HSEsol+SOC gives CaHfPb2O6 [F-43m] a theoretical minimum direct band gap of 3.898 eV and a median of the energy distribution of optical transitions of 7.645 eV.
evGW0@r2SCAN gives Ge<sub>2</sub>H<sub>6</sub>O<sub>2</sub>S [No. 63] (-1.5% [010] uniaxial strain) a theoretical minimum direct band gap of 5.676 eV.
evGW0@r2SCAN predicts that ordered AlP<sub>0.5</sub>As<sub>0.5</sub> [No. 31] has a theoretical minimum direct band gap of 2.516 eV.
BEEF-vdW gives C<sub>20</sub>F<sub>18</sub>N<sub>4</sub> [No. 2] a theoretical minimum direct band gap of 1.970 eV.
mBEEF predicts that C<sub>38</sub>H<sub>40</sub>Cl<sub>6</sub>N<sub>6</sub>O<sub>2</sub>S<sub>2</sub> [No. 2] has a theoretical minimum direct band gap of 0.767 eV.
hybrid DFT (HSE06) gives CsLiHgTe2 [I-4m2] a theoretical minimum direct band gap of 1.529 eV and a hole effective mass (harmonic mean over directions) of 0.398 m_0.
hybrid DFT (HSE06) predicts that Cs2TeO4 [I4/mmm] has a theoretical minimum direct band gap of 3.221 eV and a hole effective mass (harmonic mean over directions) of 1.601 m_0.
DFT (PBEsol) gives KAgZnO<sub>2</sub> [No. 12] (remark: doubtful: the gap is so narrow that the bands may be crossed or inverted) a theoretical minimum direct band gap of 0.070 eV.
PBE0@PBE predicts that KAsHf<sub>2</sub>O<sub>6</sub> [No. 38] (at 6 GPa) has a theoretical minimum direct band gap of 6.093 eV.
DFT (r2SCAN) predicts that In<sub>2</sub>Al<sub>4</sub>As<sub>5</sub>Bi [No. 156] (-1.5% biaxial strain parallel to (0001)) has a theoretical minimum direct band gap of 0.188 eV.
In the lab, unstrained Y3GaO6 (Cmc21) shows a band gap of 5.49 eV (powder, UV-visible absorption). DFT (r2SCAN) predicts that Y<sub>3</sub>GaO<sub>6</sub> [No. 36] (+2% biaxial strain parallel to (001), zero out-of-plane strain) has a theoretical minimum direct band gap of 4.244 eV.
HISS predicts that carbon dioxide [No. 60] (at 2 GPa) has a theoretical minimum direct band gap of 9.506 eV.
In experiments on unstrained InSe (layered), the smallest direct gap is 1.42 eV (optical). hybrid DFT (HSE06) predicts that indium(II) selenide [No. 139] (+1% biaxial strain parallel to (001)) (remark: doubtful) has a theoretical minimum direct band gap of 1.576 eV.
TASK gives LiAgIn2Se4 [I-4] a theoretical minimum direct band gap of 2.039 eV.
hybrid DFT (HSE06) gives HgSb2SeSCl2 [Cm] (-2% biaxial strain in the (100) plane) a theoretical minimum direct band gap of 1.859 eV.
hybrid DFT (HSE06) gives β-germanium(IV) nitride [No. 176] (+1% biaxial strain parallel to (11-20)) a theoretical minimum direct band gap of 3.716 eV, an E<sub>strain</sub> of 2.686 meV/atom and a direction-averaged in-plane stress σ<sub>ip</sub> (positive for tension) of 3.626 GPa.